V3Se4 (P-1), +1.5% uniaxial strain along [100] by PBEsol → atomic volume 17 Å^3/atom; vs experiment: unstrained V3Se4 (C2/m): volume 18.24 Å³/atom (diffraction)
Al₂AsBi (I-42d) by MACE-MPA-0 (machine-learned potential) → atomic volume 28 Å^3/atom
Cu2HgSiSeTe3 (P1) by PET-OMAD-S (machine-learned potential) → atomic volume 26 Å^3/atom
ordered Mg₀.₇₅Zn₀.₂₅O (Pmmm), +1% (100) biaxial strain by PBEsol → atomic volume 10 Å^3/atom
Kr (Fm-3m) by LDA → atomic volume 38 Å^3/atom
KV₂Br₆ (P-31m), magnetic moments reversed on every other (0001) plane by PBEsol → atomic volume 31 Å^3/atom
TaRe₂Ga (P4/mmm) by r²SCAN → atomic volume 15 Å^3/atom
Cu₄Ag₃Sn₃ (P3m1), -1.5% (0001) biaxial strain by PBEsol → atomic volume 18 Å^3/atom